{"formula": "C5H5I3GaN", "sg": "#14", "xc": "PET-MAD-S 1.6+D3(BJ) (machine-learned potential)", "shear modulus (Hill average) [GPa]": 5.02, "Young's modulus (Hill average) [GPa]": 12.55, "Poisson's ratio (Hill average)": 0.249}
{"formula": "Mn2TiS4", "sg": "Cm", "xc": "PET-OMat-S (machine-learned potential)", "energy of formation [eV/atom]": -0.91}
{"formula": "FeLa2LiO6", "sg": "#148", "case": "uniaxial strain ε = +0.75% along [0001]", "xc": "DFT (r2SCAN)", "remark": "not the ground state", "mean electron mass [m_e]": 1.51}
{"formula": "Cd5FeZr6", "sg": "#71", "xc": "DFT (PBEsol)", "density of states within about 0.4 eV of the Fermi level [states/eV per atom]": 0.796}
{"formula": "NbIrGe", "sg": "P-42m", "experiment": "NbIrGe (Pnma): volume 15.52 Å³/atom (diffraction)", "xc": "DFT (r2SCAN)", "volume [Å³/atom]": 18.3}
{"formula": "S3SeSi2", "sg": "#1", "case": "ordered P1 structure", "xc": "DFT (LDA)", "remark": "doubtful: it includes the strain energy of another functional's geometry", "energy of formation [eV/atom]": -0.62}
{"formula": "Cu3SbTe4", "sg": "I-42m", "case": "+2% biaxial strain in the (001) plane", "xc": "DFT (r2SCAN)", "strain normal to the (001) plane [%]": -2.448}
{"formula": "Cl6CrRbV", "sg": "#163", "case": "(0001) in-plane biaxial strain of +1.5%", "xc": "DFT (r2SCAN)", "net moment [μB/atom]": 0.67}
{"formula": "K6OSe2", "sg": "#164", "case": "applied [1-100]–[0001] shear of +4.5%", "xc": "HSE06+BSE", "binding energy of the lowest direct exciton [eV]": 0.677, "energy of the lowest bright exciton [eV]": 2.004}
{"formula": "Co6Pd2SiGe3", "sg": "P3m1", "xc": "DFT (PBEsol)", "volume [Å³/atom]": 12.0}
{"formula": "dimercury diiodide (HgI)", "sg": "#139", "xc": "G0W0+BSE", "refractive index at 589 nm with excitons": 3.010}
{"formula": "SSc2Se2", "sg": "#160", "xc": "r2SCAN+rVV10", "hole mass (harmonic mean over directions) [m_e]": 0.851, "shear modulus (Hill average) [GPa]": 22.30, "Young's modulus (Hill average) [GPa]": 56.01, "elastic constant C11 [GPa]": 113.1, "elastic constant C12 [GPa]": 29.52}
{"formula": "CGeSi5Sn", "sg": "#16", "xc": "SCAN", "density of states within about 0.2 eV of the Fermi level [states/eV per atom]": 0.098}
{"formula": "calcium fluorotitanate (CaTiF6)", "sg": "#225", "case": "(001) in-plane biaxial strain of +1%", "experiment": "unstrained CaTiF6 (R-3m): volume 16.99 Å³/atom (diffraction)", "xc": "DFT (PBEsol)", "volume [Å³/atom]": 17.7}
{"formula": "Ag2Cl6Zr", "sg": "#148", "xc": "r2SCAN+D3(BJ)", "energy of formation [eV/atom]": -1.47}
{"formula": "Al3Ni2Ru3Ti2", "sg": "#99", "xc": "PET-OMat-S (machine-learned potential)", "volume [Å³/atom]": 13.5}
{"formula": "TaCr2MnO8", "sg": "Cm", "xc": "DFT (PBEsol)", "density of states within about 0.4 eV of the Fermi level [states/eV per atom]": 0.280, "spin polarisation near the Fermi level [%]": 67.85, "largest spin moment on one atom [μB]": 2.744}
{"formula": "CaSSeY", "sg": "#99", "xc": "optB88-vdW", "energy of formation [eV/atom]": -2.17}
{"formula": "Au2Mn", "sg": "#139", "xc": "hybrid DFT (HSE06)", "theoretical band gap [eV]": 0.00}
{"formula": "BN2Sc", "sg": "#51", "case": "in the AlBN2 lattice", "xc": "r2SCAN+rVV10", "mean distance to the nearest neighbour [Å]": 1.498, "mean distance from the Sc site to its 3 nearest neighbours [Å]": 1.837}
{"formula": "Ba2SiOSe3", "sg": "P21/m", "xc": "SevenNet-l3i5+D3(BJ) (machine-learned potential)", "energy of formation [eV/atom]": -1.79}
{"formula": "Al5Co6Ga", "sg": "#65", "case": "(001) biaxial strain, ε∥ = +1%, ε⊥ = 0", "xc": "optPBE-vdW", "density of states within about 0.4 eV of the Fermi level [states/eV per atom]": 0.534}
{"formula": "C6H2B2Cl2S4", "sg": "#2", "case": "pressure: 2 GPa", "xc": "PBEsol+D3(BJ)", "remark": "doubtful", "hole mass (harmonic mean over directions) [m_e]": 0.891}
{"formula": "Cl6GaY", "sg": "#225", "xc": "AM05", "bulk modulus [GPa]": 42}